9R-barium ruthenate, uniaxial strain ε = -1.2% along [11$\bar{2}$0]; r2SCAN+SOC; V/N: 14 Å^3/atom [experiment: unstrained BaRuO3 (R-3m): volume = 13.78 Å³/atom (diffraction)]
GaKSe$_2$ (#122); MS-PBEl; V/N: 31 Å^3/atom
In3Al4As7 (R3m); SOGGA11; V/N: 25 Å^3/atom
Ba2SrRuSe6 (R-3); MACE-MPA-0 (machine-learned potential); V/N: 30 Å^3/atom
In5P3AsSb (R3m); r2SCAN+D4; V/N: 28 Å^3/atom
MoSnO4 (P213), -1.5% biaxial strain in the (001) plane; r2SCAN; V/N: 16 Å^3/atom
Rb3TaS2Se2 (Fmm2); r2SCAN; V/N: 35 Å^3/atom
CoNi$_3$ (#166), +2.4% biaxial strain parallel to (0001); HISS (remark: doubtful: it relaxed to a cell whose proportions differ from the given one's by over 8%); V/N: 13 Å^3/atom
TiSiC2 (R3m); r2SCAN+D3(BJ); V/N: 12 Å^3/atom
InSi$_5$ (#123); HSE06; V/N: 17 Å^3/atom
AgRbSeTe$_2$ (#15); r2SCAN; V/N: 33 Å^3/atom
SSe$_3$TaW (#6), +1.5% biaxial strain parallel to (001); r2SCAN+D3(BJ); V/N: 21 Å^3/atom
Ag$_3$KSe$_2$ (#164); PBEsol; V/N: 28 Å^3/atom [experiment: Ag3KSe2 (C2/m): volume = 23.98 Å³/atom (diffraction)]
MgN$_2$Zn$_2$ (#164), -1% biaxial strain parallel to (0001); PBEsol; V/N: 11 Å^3/atom
As$_2$Cu$_2$Hf (#164); r2SCAN; V/N: 17 Å^3/atom
InGa4P5 (R3m); PBEsol; V/N: 21 Å^3/atom